Simulation summary

Within DFT (LDA), Ge$_2$BiSbTe$_5$ [Cm, #8] (remark: doubtful: the gap is so narrow that the bands may be crossed or inverted) is found to have a calculated bandgap energy of 0.10 eV. Within r²SCAN+D3(BJ)-ATM, HfZrP$_2$I$_2$ [Pm, #6] is found to have a calculated bandgap energy of 1.89 eV. When Mn2V2O7 (C2/m) is measured, the band gap is 1.75 eV (beta, monoclinic thortveitite-like, powder, UV-vis diffuse reflectance). Within DFT (LDA), thortveitite-type manganese pyrovanadate (remark: not the ground state; doubtful: the gap is so narrow that the bands may be crossed or inverted) is found to have a calculated bandgap energy of 0.14 eV. HfMoO5 [Pm] was studied in LAK, where its calculated bandgap energy equals 1.06 eV. A (11$\bar{2}$0) slab of lanthanum yttrium oxide [P3m1, #156] (7.6 Å thin film) was studied in HSE06@PBE, where its calculated bandgap energy equals 4.28 eV. A (001) slab of RbBSe$_3$ [P2$_1$/c, #14] (8.9 Å thin film) was studied in DFT-PBEsol, where its calculated bandgap energy equals 1.63 eV. PbSiC$_2$ [P3m1, #156] was studied in DFT-PBE, where its calculated bandgap energy equals 0.66 eV. Experimentally, bulk ZrO2 (phase not stated) has a band gap of 5.8 eV. Within HSE06@PBE, the (100) surface of ZrO2 [Pca21] (5.3 Å film) is found to have a calculated bandgap energy of 5.65 eV.